Computed values

Crystal & Symmetry & Case & Method & Remark & Result & observed \\
\hline
Hg4SiGe3 & R3m & at the lattice parameters of Sn4SiGe3 & r²SCAN-L & - & average DOS within approximately ±0.2 eV of the Fermi level 0.351 states/eV per atom & - \\
AlGa2Sb2As & C222_1 & - & DFT-PBEsol & - & heat of formation -0.19 eV per atom & - \\
Pb3Ba & Pm-3m & - & DFT-PBEsol & doubtful & average DOS within approximately ±0.2 eV of the Fermi level 0.317 states/eV per atom; mean carrier speed at the Fermi energy 4.644 10⁵ m/s & - \\
ZnIrMg2O6 & R3 & shear strain of +1.5% between the [11-20] and [0001] directions & DFT (r2SCAN) & - & average DOS within approximately ±0.2 eV of the Fermi level 0.716 states/eV per atom; elastic strain energy 0.382 meV atom⁻¹; shear stress 0.768 GPa & - \\
CuCo3Ti2 & R-3m & - & mBEEF & doubtful & volume 12.8 Å³ per atom & - \\
Ni2CoTa & Pmmn & - & RPA@r²SCAN & - & heat of formation -0.23 eV per atom & - \\
C12H16Cl4N2O6Pt & P-1 & at 8 gigapascals & rVV10 & doubtful: the cell isn't fully relaxed; without LO-TO splitting & highest optical phonon frequency at Γ 3535 cm^-1 & - \\
La2Cs2TeSe3 & P3m1 & - & DFT-PBEsol & - & lowest optical phonon frequency at Γ (imaginary shown as negative) 29.57 cm^-1 & - \\
Pb2Ge3HgTe6 & C2/m & - & DFT (r2SCAN) & - & heat of formation -0.15 eV per atom & - \\
PtCo2Ti3Si3 & Cm & [001] axis strained by +3%, remaining dimensions unchanged & DFT-PBEsol & - & average DOS within approximately ±0.2 eV of the Fermi level 0.714 states/eV per atom; elastic strain energy 8.556 meV atom⁻¹; uniaxial stress (tension positive) 6.448 GPa & - \\
Ba2RuFeO6 & Fm-3m & +1.5% uniaxial strain along [111] & hybrid DFT (HSE06) & - & total magnetic moment per atom 0.80 μB per atom & - \\
Ga2BaB2O7 & Cmcm & (001) in-plane biaxial strain of -4.5% & RS-DDH & - & computed VBM–CBM gap 7.26 eV & - \\
In5BiTe9 & Cm & - & rev-vdW-DF2 & - & heat of formation -0.24 eV per atom & - \\
IrCaSr2S6 & P2_1/c & - & PET-OMat-S (machine-learned potential) & - & volume 23.0 Å³ per atom & - \\
Bi2ScSe4 & R-3m & - & GFN1-xTB (tight binding) & doubtful: it relaxed to a cell whose proportions differ from the given one's by over 8% & arithmetic mean of the Voigt and Reuss shear moduli 15.61 GPa; Young's modulus (Voigt–Reuss–Hill average) 41.49 GPa; C11 79.84 GPa; C12 34.30 GPa; C13 26.03 GPa; C33 47.79 GPa & - \\
Sr3C & Cmme & at 2 GPa & DFT (r2SCAN) & - & lattice constant a 6.621 Å; unit cell dimension b 20.93 Å; cell parameter along the c axis 3.777 Å; density ρ 3.488 g/cm³; average distance from each atom to its closest neighbor 2.886 Å; min. Sr–1NN distance 2.594 Å & - \\
WNi & Pm-3m & at the lattice parameters of NiMn & DFT (r2SCAN) & - & total magnetic moment per atom 0.04 μB per atom & - \\
Cr2Se3 & P-31c & (0001) in-plane biaxial strain of +3% & vdW-DF2 & - & average DOS within approximately ±0.4 eV of the Fermi level 0.266 states/eV per atom; spin polarisation in the vicinity of the Fermi level 83.61 %; maximum site-projected spin moment 2.983 μB & unstrained Cr2Se3 (R-3): ordered moment 2.6 μB (for Cr, 6.5 K, quoted from the magnetic structure study of Adachi et al.) \\
Pd2Co7Y3 & R-3m & - & SevenNet-0 (machine-learned potential) & - & compression modulus 117 GPa & - \\
ZnHgSSe & P3m1 & -1.5% biaxial strain in the (10-10) plane & DFT-PBEsol & - & cell parameter along the c axis 6.585 Å; density ρ 6.650 g/cm³; average distance from each atom to its closest neighbor 2.394 Å; min. Hg–1NN distance 2.523 Å; longest Hg–neighbour distance in the first coordination sphere 2.614 Å; lattice strain Δd/d_0 of the (10-10) planes 1.614 % & - \\
AsSe & P2_1/c & at 4 gigapascals & r²SCAN+D3(BJ) & - & volume 22.8 Å³ per atom & AsSe (P21/c) at ambient pressure: volume 26.65 Å³/atom (diffraction) \\
PdGaZn2Zr8 & P422 & - & PET-OMat-S (machine-learned potential) & - & heat of formation -0.31 eV per atom & - \\
CoNiAg14 & Cmmm & - & DFT (r2SCAN) & doubtful: it includes the strain energy of another functional's geometry & heat of formation 0.13 eV per atom & - \\
CH7P7O4 & Pc & at 1.5 GPa & HSEsol & doubtful & m_e* 2.20 m₀ & - \\